{"compound": "HfSe2", "space_group": "P63/mmc", "method": "rev-vdW-DF2", "relative energy (octahedral 1T polymorph taken as zero) [meV/atom]": 186.6}
{"compound": "GeO₄Si", "space_group": "P2, #3", "method": "PBE", "computed band gap Eg [eV]": 4.1}
{"compound": "O₆SW", "space_group": "P4/mmm, #123", "method": "r²SCAN+rVV10", "computed band gap Eg [eV]": 0.0}
{"compound": "MoSSe", "system": "free-standing 2D crystal, under an in-plane biaxial strain of -2%", "method": "Stillinger-Weber (force field)", "strain energy [meV/atom]": 10.15, "mean in-plane 2D stress (positive = tensile) [N/m]": -2.835}
{"compound": "Ge2BiSb3Te8", "space_group": "R3m", "system": "+1% biaxial strain in the (0001) plane", "method": "PET-MAD-S 1.6 (machine-learned potential)", "strain energy [meV/atom]": 0.868, "mean biaxial stress (tension positive) [GPa]": 0.465}
{"compound": "NbP (niobium phosphide)", "space_group": "I4₁md, #109", "system": "pressure: 2.5 GPa", "method": "PBEsol", "lowest optical phonon frequency at Γ (imaginary shown as negative) [cm⁻¹]": 184.0}
{"compound": "NbReS₂Se₂", "space_group": "P3m1, #156", "method": "PBE+D3(BJ)", "mean atomic volume [Å^3/atom]": 19}
{"compound": "GaAl6P7", "space_group": "R3m", "method": "r²SCAN", "computed minimum direct energy gap [eV]": 2.619}
{"compound": "B₂InN₃", "space_group": "Amm2, #38", "method": "r²SCAN+rVV10", "remark": "doubtful: it includes the strain energy of another functional's geometry", "ΔEf [eV/atom]": -0.4}
{"compound": "InGaSe₂ (indium gallium selenide)", "system": "free-standing 2D crystal", "method": "PBE", "remark": "doubtful", "VBM depth below vacuum [eV]": 5.9}
{"compound": "Hf2SnSiO8", "space_group": "I-4m2", "system": "-1.5% biaxial strain in the (001) plane", "method": "PBE", "remark": "without LO-TO splitting", "highest phonon wavenumber at q = 0 (without LO–TO splitting) [cm⁻¹]": 930}
{"compound": "As₄Ga₅P", "space_group": "R3m, #160", "system": "(0001) biaxial strain, ε = +0.5%", "method": "r²SCAN", "electron effective mass m* [m_0]": 0.08}
{"compound": "MoO₉Te₂", "space_group": "P4/mmm, #123", "method": "PBEsol", "remark": "doubtful", "lattice constant c [Å]": 11.39}
{"compound": "Cd₂Ta₂O₇ (cadmium tantalum oxide)", "space_group": "Fd3̄m, #227", "system": "(001) biaxial strain, ε = +3%", "method": "HSE06@PBE", "computed band gap Eg [eV]": 3.4, "expt.": "unstrained Cd2Ta2O7 (Fd-3m): band gap 3.35 eV"}
{"compound": "TiMoN (titanium molybdenum nitride)", "space_group": "I4₁md, #109", "system": "uniaxial strain ∥ [100]: +2.4%, transverse dimensions constant", "method": "PET-MAD-S 1.6 (machine-learned potential)", "strain energy [meV/atom]": 9.322, "axial stress under uniaxial loading (tensile positive) [GPa]": 10.08}
{"compound": "Hf2TiSiO8", "space_group": "I-4m2", "system": "+3.6% shear strain between [110] and [001]", "method": "PBEsol", "electron effective mass m* [m_0]": 1.69}
{"compound": "Sn₂InAl₃O₈ (tin indium aluminum oxide)", "space_group": "Cm, #8", "method": "PW91", "computed band gap Eg [eV]": 1.3}
{"compound": "ZnIn₂Se₄ (zinc indium selenide)", "space_group": "Ama2, #40", "method": "SevenNet-0+D3(BJ) (machine-learned potential)", "compression modulus [GPa]": 36}
{"compound": "WSe₂ (tungsten selenide)", "space_group": "P6₃/mmc, #194", "system": "in the unit cell of WS₂", "method": "HSE06", "computed band gap Eg [eV]": 1.1, "expt.": "WSe2 (P63/mmc): band gap 1.2 eV (n-type)"}
{"compound": "trigonal Te", "space_group": "P3₂21, #154", "method": "LDA", "mean atomic volume [Å^3/atom]": 32, "expt.": "volume 34.00 Å³/atom (diffraction)"}
{"compound": "Ca₂AlTaO₆ (calcium aluminum tantalum oxide)", "space_group": "I4/m, #87", "method": "PBE", "computed minimum direct energy gap [eV]": 4.242}
{"compound": "MoZrTiN₃ (molybdenum zirconium titanium nitride)", "space_group": "P3m1, #156", "method": "PBEsol", "computed band gap Eg [eV]": 0.0}
{"compound": "SrW6O18", "space_group": "P6/mmm", "method": "PBEsol", "ρ_calc [g/cc]": 6.779, "average nearest-neighbor distance [Å]": 1.937, "a-axis length [Å]": 7.408, "lattice constant c [Å]": 7.621, "Sr-site bond length averaged over the 6 nearest neighbours [Å]": 2.656}
{"compound": "Mg3SSeTe", "space_group": "P3m1", "method": "PW91", "elastic constant C13 [GPa]": 27.74, "elastic constant C33 [GPa]": 72.12, "elastic constant C44 [GPa]": 13.15, "polycrystalline Poisson's ratio ν (Hill average)": 0.335, "vL (polycrystal) [km/s]": 4.566, "polycrystalline shear wave velocity [km/s]": 2.273}